First-principles data

Compound	Space group	System	Theory	Remark	Result	expt.
delta′-niobium(III) nitride	P6₃/mmc, no. 194	(0001) in-plane biaxial strain of -1%	DFT-PBEsol	-	volume 10 Å³/atom	unstrained NbN (P63/mmc): volume = 10.55 Å³/atom (diffraction)
hcp rhenium	P6₃/mmc, no. 194	(10-10) in-plane biaxial strain of -3%	DFT-PBEsol	-	volume 14 Å³/atom	unstrained Re (P63/mmc): volume = 14.71 Å³/atom (diffraction)
InP (indium monophosphide)	-	+1.2% uniaxial strain parallel to [110]	TPSS	-	hole mass (harmonic mean over directions) 0.114 m_e	unstrained InP (F-43m): hole mass = 0.64 m_e
Pt	Fm-3m	-	DFT-r2SCAN	-	volume 15 Å³/atom	volume = 15.09 Å³/atom (diffraction)
rock-salt HfN	Fm-3m	-	DFT-r2SCAN	-	electron-phonon coupling constant λ 0.969; electrons' mean free path at 300 K 4.323 nm	-
WMo₅Pt₂	P-4m2, no. 115	-	DFT-PBEsol	-	bulk modulus 296 GPa	-
MgZnSe2	P3m1	-	DFT (LDA)	-	hole mass (harmonic mean over directions) 0.325 m_e	-
3R-YCuO₂	-	-	PET-OMAD-S+D3(BJ) (machine-learned potential)	-	mean lattice thermal conductivity at 300 K 14.00 W/(m K); lattice thermal conductivity across the c axis at 300 K 13.03 W/(m K); lattice thermal conductivity along the c axis at 300 K 15.94 W/(m K); mean lattice thermal conductivity at 300 K with a single isotope of each element 14.13 W/(m K)	-
rocksalt yttrium monoselenide	-	-	r²SCAN+rVV10	-	density of states within about 0.2 eV of the Fermi level 0.488 states/eV per atom; mean Fermi velocity 8.661 10⁵ m/s	-
Pb₂SnS₂Se	I4/mmm, no. 139	(001) in-plane biaxial strain of +0.75%	PET-OMat-S (machine-learned potential)	-	volume 28 Å³/atom	-
Hf3WAl2C2	P3m1	-	DFT-PBEsol	without LO-TO splitting	highest zone-center phonon frequency 649 cm-1	-
breithauptite (nickel monoantimonide)	P6₃/mmc, no. 194	pressure: 20 GPa	WC	-	density of states within about 0.2 eV of the Fermi level 0.399 states/eV per atom; mean Fermi velocity 7.138 10⁵ m/s	-
HfMoN₂	P-6m2, no. 187	-	DFT-r2SCAN	-	resistivity times mean free path, ρλ (mean over directions) 11.96 10⁻¹⁶ Ω m²; resistivity times mean free path, ρλ (in the basal plane) 10.58 10⁻¹⁶ Ω m²; resistivity times mean free path, ρλ (along c) 16.22 10⁻¹⁶ Ω m²; Poisson's ratio (Hill average) 0.302; longitudinal speed of sound in a polycrystal 6.477 km/s; transverse speed of sound in a polycrystal 3.452 km/s	-
cuprite red copper oxide	-	-	rigid-ion Morse (force field)	without LO-TO splitting	highest zone-center phonon frequency 706 cm-1	highest zone-centre phonon = 637 cm⁻¹ (Γ4- (Γ15-) mode)
ZrO₂ (zirconium(IV) oxide)	P4₂/nmc, no. 137	pressure: 5 GPa	DFT-PBE	-	volume 11 Å³/atom	ZrO2 (P42/nmc) at ambient pressure: volume = 11.16 Å³/atom (diffraction)
PbCl2	Fm-3m	on the lattice of BaCl2	rSCAN	doubtful	hole mass (harmonic mean over directions) 1.874 m_e	-
In₂GaP₃	I-4m2, no. 119	at the lattice parameters of In₂AlP₃	DFT-PBEsol	-	hole mass (harmonic mean over directions) 0.142 m_e	-
hcp titanium	-	(0001) in-plane biaxial strain of +0.8%	DFT-PBEsol	-	volume 17 Å³/atom	unstrained Ti (P63/mmc): volume = 17.64 Å³/atom (diffraction)
antiperovskite Sr3PbO	Pm-3m	-	LAK	-	volume 29 Å³/atom	volume = 27.32 Å³/atom (diffraction)
CdZnO₂	I4₁/amd, no. 141	-	DFT-r2SCAN	-	volume 12 Å³/atom	-
HgZnSeTe	R3m, no. 160	-	DFT (LDA)	-	shear modulus (Hill average) 18.06 GPa; Young's modulus (Hill average) 48.73 GPa; elastic constant C11 77.10 GPa; elastic constant C12 38.54 GPa; elastic constant C13 39.36 GPa; elastic constant C33 98.20 GPa	-
tetragonal yttrium dicarbide	-	-	DFT-r2SCAN	-	lattice constant a 3.676 Å; lattice constant c 6.185 Å; density 4.488 g/cm³; mean distance to the nearest neighbour 1.677 Å; shortest distance from Y to its first shell of neighbours 2.446 Å; longest distance from Y to its first shell of neighbours 2.678 Å	a = 3.664, c = 6.169 Å (CaC2 type, 297 K, neutron diffraction), density = 4.53 g/cm³ (tetragonal)
rocksalt potassium bromide	Fm-3m, no. 225	-	DFT-PBEsol	-	calculated band gap 4.3 eV	band gap = 7.4 eV
CsCl-type CaPd	-	-	DFT-PBEsol	-	elastic constant C44 30.08 GPa; Drude plasma energy (mean over directions) 4.759 eV; resistivity times mean free path, ρλ (mean over directions) 16.24 10⁻¹⁶ Ω m²; Poisson's ratio (Hill average) 0.350; longitudinal speed of sound in a polycrystal 3.940 km/s; transverse speed of sound in a polycrystal 1.892 km/s	-